formula & symmetry & system & functional & result & experiment \\
\hline
zinc-blende ZnSe & F-43m & (110) surface, 10.0 Å film & HSE06@PBE & electron affinity (EA) 3.58 eV & electron affinity 4.12 eV ((110) face, photoemission ionisation energy minus band gap) \\
LiC6 & P6/mmm & - & PET-OMat-S (machine-learned potential) & average volume per atom 8.7 Å³ per atom & - \\